Calculated properties

La4 Se3 Sn1 (I4/mmm, tetragonal) (+0.8% uniaxial strain along [100]) was studied in HISS, where its density of states within about 0.2 eV of the Fermi level equals 0.332 states/eV per atom, its energy relative to the unstrained cell equals 0.901 meV/atom and its uniaxial stress, positive in tension equals 1.195 GPa. Br4 In2 Se1 (I4/mmm, tetragonal) was studied in r2SCAN meta-GGA, where its lowest optical phonon at the zone centre (negative if imaginary) equals 24.87 cm⁻¹. Within HISS, Ag1 La1 Sn1 (I4/mmm, tetragonal) (remark: doubtful: the average over energy may be far from the value at the Fermi level itself, and can even change the other way) is found to have a density of states within about 0.2 eV of the Fermi level of 0.807 states/eV per atom. Within BLYP, Al5 Pd1 Y1 (P4/mmm, tetragonal) is found to have a formation energy of -0.6 eV/atom. O4 Si1 Sn1 (I-4, tetragonal) (at 2.5 GPa) was studied in r2SCAN meta-GGA, where its change in volume equals -10.86 %. Within rMS-RPBEl, Al2 Ga2 N3 P1 (P3m1, trigonal) is found to have a volume of 13 Å³/atom. Hf1 Mg3 Pd3 Ti2 Zr3 (Cmm2, orthorhombic) was studied in r2SCAN meta-GGA, where its formation energy equals -0.4 eV/atom. Within DFT (PBEsol), Ge1 Si2 Sn2 (Cm, monoclinic) is found to have a formation energy of 0.1 eV/atom. Within PET-OMat-S (machine-learned potential), Al2 N1 P1 (P3m1, trigonal) is found to have a bulk modulus of 113 GPa. Ag1 Cl6 Rb1 Sn1 (P312, trigonal) was studied in HSE06 hybrid DFT, where its calculated band gap equals 3.4 eV. Within vdW-DF2, Nb3CuAu2Zn6 (Cmmm) (-2.4% uniaxial strain along [010]) is found to have a density of states within about 0.4 eV of the Fermi level of 0.465 states/eV per atom and a uniaxial stress, positive in tension of -1.073 GPa. Ca2HgCuP2 (P-6m2) was studied in DFT-LDA, where its density of states within about 0.2 eV of the Fermi level equals 0.477 states/eV per atom. TaNbPt2Zn8 (C2/m) was studied in HSE06 hybrid DFT, where its density of states within about 0.4 eV of the Fermi level equals 0.411 states/eV per atom. Within HSE06 hybrid DFT, Ba3 O9 Sc4 (R3, rhombohedral) (on the lattice of Ba3Y4O9) is found to have a calculated band gap of 4.8 eV. Within DFT-LDA, BiAsS3 (Pmn21) is found to have a calculated band gap of 1.0 eV. Cu1 Ga1 La1 (Imm2, orthorhombic) (on the lattice of LaPdGa) was studied in DFT (PBEsol), where its density of states within about 0.4 eV of the Fermi level equals 0.646 states/eV per atom, its Drude plasma energy (mean over directions) equals 2.763 eV and its resistivity times mean free path, ρλ (mean over directions) equals 24.25 10⁻¹⁶ Ω m². Within rev-vdW-DF2, iron disilicide (FeSi₂) (P4/mmm, tetragonal) (-2.4% biaxial strain in the (001) plane, other dimensions held) is found to have a lowest optical phonon at the zone centre (negative if imaginary) of 232.6 cm⁻¹. Within HSE06 hybrid DFT, As2 In4 P1 Sb1 (I-4, tetragonal) (+2% biaxial strain in the (001) plane) is found to have a calculated band gap of 0.3 eV. LiCd2InTeSe3 (Cm) was studied in LAK (remark: doubtful: it includes the strain energy of another functional's geometry), where its formation energy equals -0.9 eV/atom. Within DFT (PBEsol), RhCuAl4 (R-3m) is found to have a bulk modulus of 114 GPa. In1 O6 V3 (R3, rhombohedral) was studied in r2SCAN meta-GGA, where its density equals 5.650 g/cm³, its mean distance to the nearest neighbour equals 1.994 Å, its lattice constant a equals 5.151 Å, its lattice constant c equals 13.96 Å and its mean distance from the In site to its 6 nearest neighbours equals 2.192 Å. manganese(II) metasilicate (MnSiO₃) (R-3, rhombohedral) (+1.6% biaxial strain in the (0001) plane, other dimensions held) was studied in OFR2, where its largest spin moment on one atom equals 4.435 μB. Hf3 P4 Ti1 (P3m1, trigonal) was studied in HSE06 hybrid DFT, where its formation energy equals -1.4 eV/atom. Within DFT-LDA, Sb1 Te1 Y2 (P4/mmm, tetragonal) is found to have a density of states within about 0.2 eV of the Fermi level of 0.360 states/eV per atom and a mean Fermi velocity of 7.505 10⁵ m/s. Within DFT (PBEsol), Al1 C2 Ga1 Ti6 (Fm-3m, cubic) is found to have a longitudinal speed of sound in a polycrystal of 8.011 km/s, a transverse speed of sound in a polycrystal of 4.736 km/s and an elastic Debye temperature of 647.0 K. Ca2 Ga1 In3 Te8 (Pm, monoclinic) was studied in HLE17, where its hole mass (harmonic mean over directions) equals 0.620 m_e. Within M06-SX, Sr2STe (R-3m) is found to have a calculated smallest direct gap of 3.117 eV. I1 K1 Pb1 Se1 (R3m, rhombohedral) was studied in r2SCAN meta-GGA (remark: doubtful), where its hole mass (harmonic mean over directions) equals 1.325 m_e. Within r2SCAN meta-GGA, lutetium vanadate (LuVO₄) (Cmcm, orthorhombic) is found to have a volume of 14 Å³/atom. When LuVO4 (I41/amd) is measured, the volume is 12.80 Å³/atom (298 K, diffraction). Within Stillinger-Weber (force field), Hg1 S4 Zn3 (Cm, monoclinic) (at 0.5 GPa) is found to have a volume of 21 Å³/atom. Ba2SeH2 (P-3m1) (at 4 GPa) was studied in DFT (PBEsol), where its static dielectric constant equals 10. Al2 S2 Se1 (Imm2, orthorhombic) was studied in r2SCAN meta-GGA, where its volume equals 23 Å³/atom.